Crystal & Symmetry & System & Theory & Result & experiment \\
\hline
CsInZrTe3 & P21/c & - & DFT (r2SCAN) & volume per atom 38.8 Å3/atom & - \\
Ta$_{2}$SiTe$_{4}$ & P2$_{1}$/c & - & hybrid DFT (HSE06) & calculated minimum direct band gap 0.68 eV & - \\
CuNi3O4 & Cmmm & - & r2SCAN+U & volume per atom 9.3 Å3/atom & - \\
Ca$_{2}$FeTaO$_{6}$ & R3 & - & r2SCAN+U+rVV10 & maximum local moment m$_{max}$ 3.99 Bohr magnetons; saturation magnetisation μ_0M_s 0.00 T; ferromagnetic stabilization energy relative to the lowest competing magnetic order -18 meV per magnetic atom & - \\
V$_{7}$SbO$_{20}$ ($\bar{1}$11) surface & P1 & - & r2SCAN+rVV10 & surface energy γ 0.50 J m⁻² & - \\
NaAgAs$_{2}$ & Pna2$_{1}$ & - & hybrid DFT (HSE06) & magnetic moment 0.00 μB/atom & - \\
L12 lanthanum tristannide & Pm$\bar{3}$m & - & r2SCAN+rVV10 & D$_{calc}$ 7.55 g/cm³; formation energy with respect to competing phases -9 meV/atom; cohesive energy (E$_{coh}$) 4.27 eV atom⁻¹; total DOS at the Fermi energy 0.70 per eV per atom & - \\
Ca$_{2}$CdBi$_{2}$ & Pnma & - & r2SCAN+rVV10 & volume per atom 30.7 Å3/atom & - \\
Cu$_{2}$NiTiO$_{4}$ & P2/c & - & r2SCAN+U & calculated minimum direct band gap 1.40 eV & - \\
Hf$_{3}$TlC$_{2}$ & P6$_{3}$/mmc & - & DFT (PBEsol) & magnetic moment 0.00 μB/atom & - \\
GeAsTe & Pnna & - & DFT (r2SCAN) & magnetic moment 0.00 μB/atom & - \\
ScSe2 & C2/m & temperature: 300 & DFT (r2SCAN) & lattice contribution to the c-axis thermal conductivity at 300 K from Boltzmann transport theory at the r2SCAN level 5.36 W/m-K; lattice thermal conductivity enhancement on isotopic purification at 300 K (r2SCAN) 1.5 % & - \\
NaGdFe2Ti4O12 & Pmmn & - & a learned potential, harmonic, on a structure that the potential relaxed and DFT didn't & lowest zone-center optical phonon frequency (MLIP, imaginary shown as negative) -151 cm-1; ω$_{max}$(Γ) (MLIP, no LO-TO splitting) 800 cm-1; phonon ω$_{min}$ over cell-doubling q (ML potential, < 0 if imaginary) -140 cm-1; most negative phonon frequency (MLIP, 0 if no imaginary modes) -151 cm-1; upper limit of the phonon spectrum predicted by an ML potential 800 cm-1 & - \\
Sr5Pd4S & Immm & (010) surface & DFT (r2SCAN) & electron work function 2.52 eV & - \\
rutile TiO2 & P42/mnm & - & r2SCAN with the gap of HSE06, with independent particles & highest principal refractive index n$_{max}$ (450 nm) 2.82 & - \\
Ti$_{3}$Al$_{2}$O & P4$_{1}$32 & spin-orbit: if heavy & DFT (r2SCAN) & minimum over directions of the phonon-limited resistivity ρ at 300 K (r2SCAN, with SOC correction if any) 105.73 μΩ-cm; ρ$_{max}$/ρ$_{min}$ over directions (r2SCAN, SOC-corrected where applicable) 1.00; phonon-limited resistivity at 77 K from the Ziman formula (r2SCAN, including any spin-orbit correction) 7.54 μΩ-cm; phonon-limited TCR at 300 K 0.419 % per K; electron Drude lifetime τ$_{D}$ at T = 300 K from r2SCAN, with spin–orbit correction if any 18.4 fs; r²SCAN intraband plasma frequency with spin-orbit coupling correction, if any 1.59 eV & - \\
NiWN2 & P63/mmc & - & DFT (r2SCAN) & maximum local moment m$_{max}$ 1.37 Bohr magnetons; saturation magnetisation μ_0M_s 0.00 T; spin polarization ratio at the Fermi energy (absolute value) 0.00 %; ferromagnetic stabilization energy relative to the lowest competing magnetic order -93 meV per magnetic atom & - \\
manganotapiolite (manganese tantalate) & - & - & r2SCAN+U, with HSE06's ε∞ & highest zone-centre phonon wavenumber with the longitudinal-optical (LO) correction 882 cm-1; static birefringence 0.47 & - \\
ThRhSn & P-62m & - & r2SCAN+rVV10 & calculated band gap E$_{g}$ 0.00 eV & - \\
Os$_{4}$Al$_{4}$Ge$_{3}$ & P$\bar{4}$c2 & - & DFT (r2SCAN) & volume per atom 14.7 Å3/atom & - \\
CuPtO3 & C2/m & - & r2SCAN+U with the gap of HSE06, with independent particles & 248 nm k value of the film 1.23; n$_{film}$(248 nm) 2.96 & - \\
Mn$_{2}$AlPN$_{4}$ & I$\bar{4}$ & - & hybrid DFT (HSE06) & calculated minimum direct band gap 3.78 eV & - \\
Na2PdC2 & P-3m1 & - & vdW-DF-cx & calculated minimum direct band gap 0.89 eV & smallest direct gap = 2.09 eV (powder, diffuse reflectance) \\
PdGaO$_{2}$ & R$\bar{3}$m & - & DFT (r2SCAN) & electron-phonon resistivity at 300 K 5.9 μΩ-cm & - \\
MoO2 & P63/mmc & - & r2SCAN+D4 & bulk modulus 106 GPa & - \\
RbK3Hg4Sb4Te10Se2 & Pm & - & DFT (r2SCAN) & magnetic moment 0.00 μB/atom & - \\
CaHg(O$_{2}$)$_{2}$ & P2$_{1}$/c & - & an independent-particle absorption spectrum (r2SCAN, shifted to G0W0's gap) & calculated optical absorption edge minus bandgap 0.15 eV; birefringence at 589 nm 0.037; refractive index at 589 nm 2.10 & - \\
Lu$_{3}$Sc$_{4}$MgIr$_{8}$ & Pmmm & - & DFT (r2SCAN) & electrical resistivity due to phonon scattering at 300 K in the direction of highest conductivity, calculated with r²SCAN 2.57 μΩ-cm & - \\
ZnCo$_{2}$Se$_{4}$ (311) surface & Fd$\bar{3}$m & no spin & r2SCAN+rVV10 & surface energy γ 1.02 J m⁻² & - \\
SrCaN & R3m & spin-orbit: if heavy & phonons alone in r2SCAN, at 300 K & intrinsic (phonon-limited) resistivity ρ$_{e}$-ph at T = 300 K (r²SCAN plus SOC correction, if any) 9.70 μΩ-cm; electron mean free path λ at 300 K (r2SCAN, with any SOC correction) 36.6 nm & - \\
Cs$_{2}$LiScF$_{6}$ (331) surface & Fm$\bar{3}$m & - & DFT (r2SCAN) & surface energy γ 0.33 J m⁻² & - \\
Na$_{2}$SrCu$_{3}$Sb$_{3}$ & P6$_{3}$/mcm & - & r2SCAN+rVV10 & magnetic moment 0.00 μB/atom & - \\